DFT results

We ran LDA on hcp yttrium (space group P6_3/mmc, No. 194) and found that its near-Fermi-level density of states (DOS, window half-width ≈ 0.2 eV) is 1.951 states/eV per atom.

When Ag substituting for Ir in CsCl-type IrGa (space group Pm-3m) (1 in 16) is calculated with PBEsol, the theoretical E_gap (HOMO-LUMO) is 0.000 eV.

We ran HSE06@PBE on a sheet of orthorhombic lead(II) oxide (space group Pmn2_1, No. 31) (4 layers thick) and found that its theoretical lowest direct bandgap is 2.812 eV. When bulk PbO (P4/nmm) is measured, the smallest direct gap is 2.84 eV (300 K, optical absorption).

When monoclinic Pb6S5Se (0 1 0) (space group C2/m, No. 12) (t_film = 6.3 Å) is calculated with PBEsol, the average nearest-neighbor distance is 2.875 Å, the film thickness measured between the outermost atomic centers is 4.054 Å and the shortest nearest-neighbor distance is 2.863 Å.

When WMo2Ge4Si2 (space group C2/m) is calculated with PBEsol, the volume per atom is 14.3 Å^3/atom.

When Ge_Sb in rhombohedral GaAlSbBi (space group R3m, No. 160) (1-in-7 replacement) is calculated with PBE (remark: doubtful), the cell length c is 21.87 Å and the relative change in volume per atom is -2.086 %.

We ran PBE on 2H-WTe2 (space group P63/mmc) and found that its theoretical electronic band gap is 0.79 eV. In the lab, WTe2 (1T') shows a band gap of 0.06 eV (monolayer, film, epitaxial, approximate, spin-orbit gap, STS and ARPES).

When neutral V_Ge in tetragonal LaCu2Ge2 (space group I4/mmm, No. 139) (25-atom simulation cell, with respect to the elemental phases) is calculated with PBE, the defect formation energy is 2.05 eV.

When Na3Bi (space group Fm-3m) is calculated with r2SCAN, the E_f is -0.49 eV atom⁻¹. When Na3Bi (P63/mmc) is measured, the formation enthalpy is -190.5 kJ/mol.

We ran MACE-MPA-0+D3(BJ) (machine-learned potential) on monoclinic Zn5HgS6 (space group Pm, No. 6) and found that its E_f is -0.75 eV atom⁻¹.

We ran HSE06@PBE on neutral N_i in tetragonal Hf2N2O (space group I4/mmm, No. 139) (25-atom host supercell) and found that its theoretical largest energy gap near the Fermi level is 2.000 eV, its theoretical E_gap (HOMO-LUMO) is 2.000 eV, its total magnetic moment per cell is 1 Bohr magnetons and its largest on-site spin moment is 0.212 Bohr magnetons.

When neutral V_Ni in rhombohedral CdNiO2 (space group R-3m, No. 166) (28-atom host supercell) is calculated with PBEsol (remark: doubtful), the spin polarisation of the electronic states near the Fermi level is 53.18 %.

We ran HSE06@PBE on trigonal ordered Ga0.5Al0.5N (11-20) (space group P3m1, No. 156) (t_film = 9.5 Å) and found that its ionization potential (IP) is 6.72 eV.

When the (100) surface of FeTeSe (space group Pmn21) (7.4 Å film) is calculated with PBEsol (remark: doubtful), the surface energy is 1.20 J m-2.

When In substituting for Si in wurtzite SiGe (space group P63mc) (5.56% In) is calculated with r2SCAN, the theoretical largest energy gap near the Fermi level is 0.479 eV and the theoretical E_gap (HOMO-LUMO) is 0.000 eV. Experimentally, Si0.5Ge0.5 (alloy, amorphous) has an optical gap of 1.45 eV (film, hydrogenated a-Si,Ge:H, about 50 at.% Ge, glow discharge, Tauc plot).

When orthorhombic MoMn (0 1 0) (space group Cmmm, No. 65) (t_film = 16.9 Å) is calculated with WC (remark: doubtful), the total magnetic moment per atom is 0.69 μB per atom.